DFT results

| compound | symmetry | system | functional | remark | result | experiment |
|---|---|---|---|---|---|---|
| Ta2N | P-3m1 | (10-10) surface, 8.1 Å film | r2SCAN | - | mean density of states in a window of roughly ±0.2 eV centred on EF 0.595 states/eV per atom | - |
| Cu₃Al₂ | - | (001) thin film, t_film ≈ 8 Å, surface ∥ parent {210}_cubic, outermost Al → Zn | PBE | - | mean density of states in a window of roughly ±0.2 eV centred on EF 0.364 states/eV per atom | - |
| InGaTe₂ | R3̄m, #166 | - | r2SCAN+SOC | - | mean density of states in a window of roughly ±0.2 eV centred on EF 0.410 states/eV per atom; mean carrier speed at the Fermi energy 9.238 10⁵ m/s | - |
| Zr2TiNbN4 | C2/m | (010) surface, 7.9 Å film | r2SCAN | - | mean density of states in a window of roughly ±0.2 eV centred on EF 0.488 states/eV per atom | - |
| 1T-TiSe₂ | - | nanosheet, thickness 1 layer | PBE | - | mean density of states in a window of roughly ±0.2 eV centred on EF 0.301 states/eV per atom | - |
| CoNiCu | - | (100) thin film, ~12 Å slab cut parallel to {0001} of the hexagonal parent structure, with Ir occupying the outermost Co sites | PBEsol | - | mean density of states in a window of roughly ±0.2 eV centred on EF 1.029 states/eV per atom; spin polarization around the Fermi energy -44.55 %; largest local magnetic moment (spin contribution) 1.659 Bohr magnetons | - |
| Fe₄Co | C2/m, #12 | - | WC | doubtful | mean density of states in a window of roughly ±0.2 eV centred on EF 1.599 states/eV per atom | - |
| (112̄0) Ti₂VCN₂ surface | P3m1, #156 | 7.4 Å thin film | PBEsol | - | mean density of states in a window of roughly ±0.2 eV centred on EF 0.505 states/eV per atom | - |
| (101̄0) Ba₂TiNbS₆ surface | P3̄m1, #164 | 11.7 Å thin film | PBEsol | - | mean density of states in a window of roughly ±0.2 eV centred on EF 0.105 states/eV per atom | - |
| HfNi₂Si₂ | I4/mmm, #139 | - | PBE | - | mean density of states in a window of roughly ±0.2 eV centred on EF 0.530 states/eV per atom | - |
| (110) Pt surface | Fm3̄m, #225 | 9.7 Å thin film | PBE | - | mean density of states in a window of roughly ±0.2 eV centred on EF 1.792 states/eV per atom | - |
| (010) MoSi₂C₃ surface | Imm2, #44 | 9.7 Å thin film | PBE | - | mean density of states in a window of roughly ±0.2 eV centred on EF 0.355 states/eV per atom | - |
| (001) HfTiN₂ surface | Pmmn, #59 | 18.7 Å thin film | r2SCAN+SOC | - | mean density of states in a window of roughly ±0.2 eV centred on EF 0.455 states/eV per atom | - |
| FeNiP₄ | P2/m, #10 | - | PBEsol | - | mean density of states in a window of roughly ±0.2 eV centred on EF 0.188 states/eV per atom; spin polarization around the Fermi energy 21.48 %; largest local magnetic moment (spin contribution) 0.570 Bohr magnetons | - |
| (100) PtNiGeSi surface | Pmn2₁, #31 | 3.6 Å thin film | WC | - | mean density of states in a window of roughly ±0.2 eV centred on EF 0.636 states/eV per atom | - |
| PtPdGeSi | P21/m | (010) surface, 3.6 Å film | PBEsol | - | mean density of states in a window of roughly ±0.2 eV centred on EF 0.655 states/eV per atom | - |
| (100) orthorhombic MnP surface | Pnma, #62 | 5.2 Å thin film | PBE | - | mean density of states in a window of roughly ±0.2 eV centred on EF 0.749 states/eV per atom; spin polarization around the Fermi energy -32.79 %; largest local magnetic moment (spin contribution) 2.531 Bohr magnetons | - |
| (110) RuFe₂Ni surface | P4/mmm, #123 | 8.4 Å thin film | PW91 | doubtful: the cells may differ in a second way, such as a distortion that only some of them made, so their differences needn't come from the stated change | mean density of states in a window of roughly ±0.2 eV centred on EF 1.336 states/eV per atom; spin polarization around the Fermi energy -10.44 %; largest local magnetic moment (spin contribution) 2.696 Bohr magnetons | - |
| IrPt3 | P4/mmm | - | PBE | - | mean density of states in a window of roughly ±0.2 eV centred on EF 1.702 states/eV per atom | - |
| (001) Ag₂Ni₃Sn₂ surface | C2/m, #12 | 15.2 Å thin film | r2SCAN | - | mean density of states in a window of roughly ±0.2 eV centred on EF 0.637 states/eV per atom | - |
| (112̄0) 6R-CaSi₂ surface | - | 3.9 Å thin film | PBE+D3 | - | mean density of states in a window of roughly ±0.2 eV centred on EF 0.473 states/eV per atom | - |
| (001) bcc Fe surface | Im3̄m, #229 | 9.8 Å thin film | PBE | - | mean density of states in a window of roughly ±0.2 eV centred on EF 1.127 states/eV per atom; spin polarization around the Fermi energy -9.06 %; largest local magnetic moment (spin contribution) 3.074 Bohr magnetons | - |
| PtPdSi2 | P21/m | (010) surface, 5.4 Å film | PBE | - | mean density of states in a window of roughly ±0.2 eV centred on EF 0.409 states/eV per atom | - |
| NiZnSb | F-43m | (110) surface, 6.2 Å film | PBEsol | doubtful | mean density of states in a window of roughly ±0.2 eV centred on EF 0.683 states/eV per atom | - |
| CuFe | R3̄m, #166 | - | PBE | - | mean density of states in a window of roughly ±0.2 eV centred on EF 0.805 states/eV per atom; mean carrier speed at the Fermi energy 3.929 10⁵ m/s; spin polarization around the Fermi energy -50.98 %; largest local magnetic moment (spin contribution) 2.497 Bohr magnetons | Fe0.5Cu0.5 (alloy, Fm-3m): ordered moment 2.35 μB (for Fe, low-temperature saturation magnetization) |
| WCo3 | Pm-3m | (111) surface, 6.2 Å film | PBE | - | mean density of states in a window of roughly ±0.2 eV centred on EF 1.182 states/eV per atom; spin polarization around the Fermi energy -48.18 %; largest local magnetic moment (spin contribution) 0.775 Bohr magnetons | - |
| PdSi | Pmmn, #59 | - | WC | - | mean density of states in a window of roughly ±0.2 eV centred on EF 0.246 states/eV per atom; mean carrier speed at the Fermi energy 7.284 10⁵ m/s | - |
| (112̄0) ZrNbN₂ surface | P6̄m2, #187 | 4.6 Å thin film | PBE | - | mean density of states in a window of roughly ±0.2 eV centred on EF 0.776 states/eV per atom | - |
| (001) S-phase MgCuAl₂ surface | - | 14.1 Å thin film | PBE | - | mean density of states in a window of roughly ±0.2 eV centred on EF 0.377 states/eV per atom | - |
| TiSi2 | - | (010) film, about 10 Å thick | PBEsol | - | mean density of states in a window of roughly ±0.2 eV centred on EF 0.544 states/eV per atom | - |
| (001) CoCu₅ surface | P2/m, #10 | 6.2 Å thin film | PBEsol | - | mean density of states in a window of roughly ±0.2 eV centred on EF 0.830 states/eV per atom; spin polarization around the Fermi energy -54.15 %; largest local magnetic moment (spin contribution) 1.365 Bohr magnetons | - |
| (100) CoPtNi surface | P4/nmm, #129 | 3.9 Å thin film | PBEsol | doubtful | mean density of states in a window of roughly ±0.2 eV centred on EF 1.406 states/eV per atom; spin polarization around the Fermi energy -59.05 %; largest local magnetic moment (spin contribution) 1.939 Bohr magnetons | - |